DFT results

[r2SCAN] ScHfRe3Al in P-3m1: elastic shear modulus = 88 GPa, Young's modulus = 231 GPa
[r2SCAN+rVV10] S4Sc2Sr in Pnma, orthorhombic: magnetic moment per atom = 0.00 μ_B/atom
[r2SCAN] In6Rh3Te in Fmm2, orthorhombic: bulk modulus B = 101 GPa
[r2SCAN] GeSn2Y3Zr2 in Cmcm, orthorhombic: heat of formation = -0.79 eV/atom
[derived from HSE06, and from the study of self-trapping (r2SCAN, with the carrier's self-interaction removed), with any spin-orbit correction] Dy14In2O25 in P1, triclinic (remark: 4f levels left out): calculated band gap (including any spin-orbit correction) minus the self-trapped hole level depth = 2.26 eV
[RPBE] BaLi4Zn(110) in Pmmm, orthorhombic: N adsorption energy (RPBE) = -1.10 eV
[r2SCAN] CuPt2 in P-3m1, trigonal: bulk modulus B = 236 GPa
[HSE06] Ag2Al4AsPS4 in Pmc21, orthorhombic, carriers: holes (remark: or more): largest eigenvalue of the HSE06 hole effective mass tensor = 50 m0
[r2SCAN] C14 Co3Mo2Si: atomic volume = 11.9 A^3/atom
[r2SCAN] chalcopyrite AgInS2(110) in I-42d, tetragonal: H2 adsorption energy ΔE_ads in the molecular state from r2SCAN = -0.07 eV
[r2SCAN] pyrite-type S2Zn: r2SCAN-calculated ε_inf = 7.52
[HSE06] Ge5SSe4 in C2/m, monoclinic: calculated band-gap energy = 0.15 eV
[r2SCAN] Al2F7Lu2S2 in I4/mmm, tetragonal: magnetic moment per atom = 0.00 μ_B/atom
[r2SCAN] AlCu4Sr(100) in Cmmm, orthorhombic: E_vac − EF = 3.55 eV
[r2SCAN+rVV10] DyTiO3Cl in C2/m: volumetric mass density = 5.54 g cm⁻³, decomposition energy (negative if stable) = -16 meV per atom
[r2SCAN+rVV10] half-Heusler NbRuSb in F-43m: volumetric mass density = 9.04 g cm⁻³, decomposition energy (negative if stable) = -201 meV per atom, cohesive energy Ec = 5.94 eV/atom
[HSE06] O12Pr2Te3 in P-3m1, trigonal (remark: 4f levels left out): calculated band-gap energy = 4.06 eV
[r2SCAN] Cd4Re25(100) in I-43m, cubic: E_vac − EF = 4.63 eV
[r2SCAN with the RPA's correction] AlMn4V3 in Im-3m, cubic: average vacancy-set energy with RPA correction = 2.65 eV
[r2SCAN] LaRu2Th in Pmmn, orthorhombic: heat of formation = -0.31 eV/atom
[HSE06] Na4Li3Ba8AgTe8F8 in P-42m: calculated band-gap energy (incl. SOC) = 3.07 eV
[r2SCAN] OSc2Se2 in C2/m, monoclinic: atomic volume = 20.3 A^3/atom
[r2SCAN+rVV10] SbSeBr in R3m: elastic shear modulus = 12 GPa, Young's modulus = 30 GPa
[r2SCAN+rVV10] Sc8Te7 in I4/mmm: calculated band-gap energy = 0.00 eV
[r2SCAN+rVV10] Cs2F6GaK in R-3m, rhombohedral: atomic volume = 18.7 A^3/atom
[r2SCAN] BiTi2 in I41/acd, tetragonal: atomic volume = 21.3 A^3/atom
[an estimate of Ce³⁺'s light (r2SCAN+U ΔSCF and a learned potential's force constants, scaled to measurement)] Ca3Lu8O16Sr in Pmn21, orthorhombic: estimated Ce³⁺ 5d→4f emission energy = 2.61 eV
[rev-vdW-DF2] Br4Cl6Hg3Ti5 in Cm, monoclinic: magnetic moment per atom = 0.00 μ_B/atom
[r2SCAN+rVV10] Al3As5CdSn in C222, orthorhombic: atomic volume = 24.7 A^3/atom
[r2SCAN, against HSE06's band edges] B2F2O3Sr in P31m, trigonal, Cu interstitial: donor CTL below the CB minimum = 2.33 eV, acceptor ionization energy = 6.93 eV, deepest defect transition level, from the nearer of the VBM and CBM = 2.33 eV
[r2SCAN] C19Sc12V8 in R-3m, rhombohedral: heat of formation = -0.64 eV/atom
[r2SCAN] L10 CuAu in P4/mmm: heat of formation = -0.06 eV/atom; vs measured: formation enthalpy = -18 kJ/mol (at 320 K, by liquid tin solution calorimetry)